{"formula": "V₅Pt", "sg": "No. 12", "xc": "hybrid DFT (HSE06)", "theoretical VBM–CBM gap [eV]": 0.00}
{"formula": "TaIr3Ga2", "sg": "P4/mmm", "case": "at 5 GPa", "xc": "r2SCAN+SOC", "average volume per atom [A^3/atom]": 14.2}
{"formula": "C₂₆H₁₈Se₂", "sg": "No. 2", "xc": "MGGAC", "theoretical VBM–CBM gap [eV]": 2.29}
{"formula": "CaMgMo₂N₆", "sg": "No. 1", "xc": "HSE06@PBE", "theoretical direct gap Eg,dir [eV]": 1.122}
{"formula": "Ni₃GeSi₂", "sg": "No. 25", "case": "sheared by +2.25% between the [001] and [100] axes", "xc": "LAK", "DOS near EF (about ±0.4 eV) [states/eV per atom]": 0.278}
{"formula": "AsNS₂F₆", "sg": "No. 12", "case": "at 4 GPa", "xc": "HSE06+D3", "theoretical direct gap Eg,dir [eV]": 3.205}
{"formula": "Nb2Mo5", "sg": "C2/m", "case": "+3% biaxial strain in the (001) plane", "xc": "hybrid DFT (HSE06)", "theoretical VBM–CBM gap [eV]": 0.00}
{"formula": "Co₅Ni₄", "sg": "No. 139", "case": "sheared by +2.25% between the [001] and [110] axes", "xc": "BEEF-vdW", "magnetization M [μB/atom]": 1.17}
{"formula": "ordered Hf₂In₀.₅Ga₀.₅", "sg": "No. 65", "xc": "WC", "DOS near EF (about ±0.2 eV) [states/eV per atom]": 0.441}
{"formula": "CaCrF₆", "sg": "No. 225", "case": "in the CaTiF₆ lattice", "xc": "DFT (r2SCAN)", "average nearest-neighbor distance [Å]": 1.895, "mean Cr-site bond distance (CN = 6) [Å]": 1.838}
{"formula": "Ti₄WMn₅", "sg": "No. 123", "xc": "DFT (r2SCAN)", "remark": "doubtful", "E_form [eV atom⁻¹]": -0.11}
{"formula": "UNI", "sg": "No. 129", "xc": "r2SCAN+D3(BJ)", "remark": "doubtful", "theoretical VBM–CBM gap [eV]": 0.00}
{"formula": "HgAlNO", "sg": "Pmma", "xc": "TASK", "harmonic average of the effective mass of holes over crystal directions [m_0]": 1.183}
{"formula": "Ag₂B", "sg": "No. 194", "xc": "hybrid DFT (HSE06)", "bulk modulus B [GPa]": 106}
{"formula": "Hf₄N₃", "sg": "No. 166", "case": "under biaxial strain of +1.5% in the (0001) plane", "xc": "DFT (PBEsol)", "average volume per atom [A^3/atom]": 13.2}
{"formula": "Pd₃Ni₃Ge₂Si₂", "sg": "No. 8", "xc": "DFT (r2SCAN)", "DOS near EF (about ±0.2 eV) [states/eV per atom]": 0.399}
{"formula": "Sc2TiCu", "sg": "P4/mmm", "xc": "DFT (r2SCAN)", "DOS near EF (about ±0.2 eV) [states/eV per atom]": 1.137, "avg. Fermi velocity vF [10⁵ m/s]": 2.427}
{"formula": "SbGa₃N₂As₂", "sg": "No. 8", "case": "at 3 GPa", "xc": "DFT (PBEsol)", "DOS near EF (about ±0.2 eV) [states/eV per atom]": 0.207}
{"formula": "Co₇PtNi₂", "sg": "No. 156", "xc": "MACE-MPA-0 (machine-learned potential)", "average volume per atom [A^3/atom]": 11.6}
{"formula": "β-ZrSi", "xc": "DFT (r2SCAN)", "a-axis lattice constant [Å]": 3.774, "b lattice parameter [Å]": 9.945, "c-axis length [Å]": 3.756, "ρ [g/cm3]": 5.622, "average nearest-neighbor distance [Å]": 2.591, "experimental value": "a = 3.764, b = 9.917, c = 3.748 Å (diffraction, on the paper's own axes); ZrSi (FeB type, Pnma): density 5.66 g/cm³"}
{"formula": "CoAgInBi", "sg": "Pmn21", "case": "-2.25% uniaxial strain along [100], other dimensions held", "xc": "TM", "DOS near EF (about ±0.2 eV) [states/eV per atom]": 0.576}
{"formula": "SbTeSe₃", "sg": "No. 11", "case": "at 1.5 GPa", "xc": "DFT (r2SCAN)", "remark": "doubtful: the cell's symmetry or starting geometry may have kept it from a lower structure", "average volume per atom [A^3/atom]": 29.0}
{"formula": "W4Cr9", "sg": "R-3m", "case": "-2.4% biaxial strain in the (0001) plane, other dimensions held", "xc": "hybrid DFT (HSE06)", "DOS near EF (about ±0.4 eV) [states/eV per atom]": 0.672, "energy relative to the unstrained structure [meV per atom]": 35.24, "half-trace of the in-plane stress tensor (compression negative) [GPa]": -19.90}
{"formula": "MgCd5Se3Te3", "sg": "Pm", "xc": "hybrid DFT (HSE06)", "a-axis lattice constant [Å]": 7.739, "b lattice parameter [Å]": 4.475, "c-axis length [Å]": 10.97, "ρ [g/cm3]": 5.273, "average nearest-neighbor distance [Å]": 2.704, "∠(a, c) of the conventional cell [°]": 90.03}